{"formula": "CuSnF6", "sg": "R-3", "case": "uniaxial strain ∥ [0001]: +2%", "xc": "PET-OMat-S (machine-learned potential)", "V/N [Å³/atom]": 14.0, "expt.": "unstrained CuSnF6 (R-3): volume 13.12 Å³/atom (diffraction)"}
{"formula": "Au2ClI", "sg": "R-3m", "xc": "GGA-PBEsol", "V/N [Å³/atom]": 23.0}
{"formula": "wurtzite GaAs", "sg": "P63mc", "case": "uniaxial strain ∥ [0001]: +0.75%", "xc": "bond-order (force field)", "V/N [Å³/atom]": 22.8, "expt.": "unstrained GaAs (F-43m): volume 22.59 Å³/atom (diffraction)"}
{"formula": "Sc2Ga2YN5", "sg": "I-4m2", "xc": "GGA-PBEsol", "V/N [Å³/atom]": 13.7}
{"formula": "TaCo", "sg": "P-6m2", "xc": "EAM (force field)", "V/N [Å³/atom]": 13.9}
{"formula": "Te-I", "case": "at 4 gigapascals", "xc": "r2SCAN+rVV10+SOC", "V/N [Å³/atom]": 30.5, "expt.": "Te (P3121) at ambient pressure: volume 33.99 Å³/atom (diffraction)"}
{"formula": "ZrPtP2Br2", "sg": "Pm", "xc": "PBE+D3(BJ)", "V/N [Å³/atom]": 21.8}
{"formula": "AuIn2", "sg": "Fm-3m", "xc": "PET-MAD-S 1.6 (machine-learned potential)", "V/N [Å³/atom]": 23.7, "expt.": "volume 22.91 Å³/atom (diffraction)"}
{"formula": "CsB2C6", "sg": "Amm2", "xc": "GGA-PBE", "V/N [Å³/atom]": 15.6}
{"formula": "ScN", "sg": "Fm-3m", "case": "uniaxial strain ∥ [111]: -2%", "xc": "GGA-PBEsol", "V/N [Å³/atom]": 11.0, "expt.": "unstrained ScN (Fm-3m): volume 10.94 Å³/atom (diffraction)"}
{"formula": "Sn3SiO8", "sg": "P2", "case": "uniaxial strain ∥ [100]: +2%", "xc": "GGA-PBEsol", "V/N [Å³/atom]": 10.9}
{"formula": "NbMoPt6", "sg": "P-6m2", "case": "uniaxial strain ∥ [0001]: -1%", "xc": "r²SCAN", "V/N [Å³/atom]": 15.4}
{"formula": "TiNbO4", "sg": "Cmmm", "xc": "GGA-PBEsol", "V/N [Å³/atom]": 11.0}
{"formula": "AuPdSn2", "sg": "P-3m1", "xc": "GGA-PBE", "V/N [Å³/atom]": 22.5}
{"formula": "AsSI", "sg": "Pnma", "case": "-2% biaxial strain in the (001) plane", "xc": "PET-OMat-S+D3(BJ) (machine-learned potential)", "V/N [Å³/atom]": 26.0}
{"formula": "rock-salt TiN", "case": "at 6 gigapascals", "xc": "GFN1-xTB (tight binding)", "V/N [Å³/atom]": 9.0, "expt.": "TiN (Fm-3m) at ambient pressure: volume 9.51 Å³/atom (diffraction)"}
{"formula": "Au3Ag2Sn", "sg": "C2/m", "case": "under biaxial strain of +2.4% in the (001) plane", "xc": "GGA-PBEsol", "V/N [Å³/atom]": 18.3}
{"formula": "GaSb", "sg": "P4/nmm", "xc": "rev-vdW-DF2", "V/N [Å³/atom]": 23.7}
{"formula": "MoSTe", "sg": "R3m", "xc": "PET-OMAD-S+D3(BJ) (machine-learned potential)", "V/N [Å³/atom]": 19.2}
{"formula": "InGaSeTe", "sg": "R3m", "case": "under biaxial strain of +3% in the (0001) plane", "xc": "PET-OMAD-S+D3(BJ) (machine-learned potential)", "V/N [Å³/atom]": 28.6}
{"formula": "LiAgCS3", "sg": "Cc", "xc": "revPBE", "V/N [Å³/atom]": 20.6}
{"formula": "Ge2Si", "sg": "I-4m2", "case": "under biaxial strain of -2% in the (110) plane", "xc": "r²SCAN", "V/N [Å³/atom]": 21.2}
{"formula": "Al2ZrO5", "sg": "Cmcm", "xc": "MACE-MPA-0 (machine-learned potential)", "V/N [Å³/atom]": 11.6}
{"formula": "TaMoC2", "sg": "R-3m", "case": "at 6 gigapascals", "xc": "GGA-PBE", "V/N [Å³/atom]": 10.6}